Simulation summary

In experiments on HfN (Fm-3m), a = 4.51 Å (NaCl type, powder, 302 K, X-ray diffraction). According to BLYP, rocksalt HfN has a lattice constant a of 4.596 Å.
According to r2SCAN+rVV10, NaH3Se2O6 (space group P2_1/c) has a lattice constant a of 5.772 Å, a lattice constant b of 4.688 Å, a lattice constant c of 11.557 Å and a cell angle β of 118.69 degrees.
Experimentally, Na2O2 (P-62m) has a = 6.22, c = 4.47 Å (diffraction). At the r2SCANh level, Na2O2 (space group P-62m) shows a lattice constant a of 6.134 Å and a lattice constant c of 4.425 Å.
Measurements on TaCl4 (C2/m) find a = 11.898, b = 6.775, c = 8.145 Å (diffraction cell quoted from ICSD 402406, on the paper's own axes). At the HSE06+D3 level, TaCl4 (space group C2/m) shows a lattice constant a of 11.702 Å, a lattice constant b of 6.722 Å, a lattice constant c of 8.111 Å and a cell angle β of 131.69 degrees.